DFT results

| compound | space group | system | measured | method | remark | volume per atom [Å³/atom] |
|---|---|---|---|---|---|---|
| TaNbW4Mo2 | #115 | - | - | PET-OMat-S (machine-learned potential) | - | 16 |
| Mg2CuGaSe4 | #82 | at 6 GPa | - | r2SCAN | - | 22 |
| Sc3IrZn2 | #139 | -1% biaxial strain in the (001) plane | - | r2SCAN | - | 18 |
| BI3 | #176 | at 8 GPa | - | r2SCAN+D3(BJ) | - | 27 |
| Pb4HgSe2Te3 | I4mm | - | - | GFN1-xTB (tight binding) | - | 28 |
| Ba4Pt2AuZn | #187 | - | - | WC | - | 36 |
| TiPt2Al | #123 | - | - | PBEsol | - | 15 |
| MgSc2Ru | #123 | - | - | LDA | - | 19 |
| ordered InAs0.25Sb0.75 | #25 | - | - | PET-OMat-S (machine-learned potential) | - | 35 |
| SnGeSeTe | R3m | +1% biaxial strain in the (10-10) plane | - | mBEEF | - | 28 |
| Cu2SiS4 | #121 | - | - | MACE-MPA-0 (machine-learned potential) | doubtful: it relaxed to a cell whose proportions differ from the given one's by over 8% | 20 |
| Pb3O4 | #55 | at 6 GPa | Pb3O4 (P42/mbc) at ambient pressure: volume 18.20 Å³/atom (293 K, diffraction) | HSE06 | - | 15 |
| Ti2WGe2 | #127 | - | - | HSE06 | - | 15 |
| InGeP | #156 | - | - | r2SCAN | - | 25 |
| Mg2CdS2Te | Cmc21 | - | - | HSE06 | - | 27 |
| Ta3Y2S6 | #155 | - | - | PBEsol | - | 18 |
| CePtSi | #194 | - | - | SevenNet-0 (machine-learned potential) | - | 21 |
| Mg2Cd2TeSe3 | #6 | - | - | PET-OMAD-S (machine-learned potential) | - | 29 |
| post-perovskite Fe2O3 | - | -1.6% biaxial strain in the (001) plane | unstrained Fe2O3 (R-3c): volume 10.06 Å³/atom (diffraction) | PBEsol | doubtful | 8 |
| ZrFeGa5 | #123 | - | - | WC | - | 16 |
| Sr2ReCdO6 | #225 | - | - | PBEsol | - | 14 |
| MgPd2Ag | P4/mmm | - | - | r2SCAN | - | 16 |
| ScNi2TaO6 | #146 | - | - | PBEsol | - | 11 |
| MgCd2Zn3S6 | #156 | +2% biaxial strain in the (11-20) plane | - | r2SCAN | - | 22 |